Simulation summary

Y$_2$MnFeO$_6$ (No. 14) by r2SCAN -> magnetic moment 0.10 μB per atom
RuNi$_2$Cu$_2$ (No. 139) by PBEsol -> magnetic moment 0.23 μB per atom
iron palladium (No. 12) by PBE -> magnetic moment 1.62 μB per atom [measured: FePd (alloy, Fm-3m): saturation moment per atom 1.685 μB (magnetic induction)]
YMn2Sb2 (P-3m1, no. 164), under 6 GPa by LDA -> magnetic moment 0.00 μB per atom
MnAg (R-3m) by PBE (remark: not the ground state) -> magnetic moment 1.94 μB per atom
Fe3PdN (Pm-3m), +3% biaxial strain in the (001) plane, other dimensions held by TPSS -> magnetic moment 1.68 μB per atom
WFeCu$_2$Sb$_2$ (No. 99), +4.5% uniaxial strain along [110] by TPSS -> magnetic moment 0.00 μB per atom
MnFe$_6$Co (No. 139) by PBE -> magnetic moment 2.11 μB per atom
Bi$_2$RuFeO$_6$ (No. 12), at 3 GPa by LDA -> magnetic moment 0.43 μB per atom
KAgVF6 (F-43m), on the lattice of KNaVF6 by PBE+U -> magnetic moment 0.11 μB per atom
GdZnTl (No. 194), +1.6% biaxial strain in the (0001) plane, other dimensions held by PBEsol -> magnetic moment 2.46 μB per atom
Ge$_2$MoCrTe$_6$, isolated sheet, +1% uniaxial strain in its plane, at right angles to a shortest lattice vector by PBE -> magnetic moment 0.60 μB per atom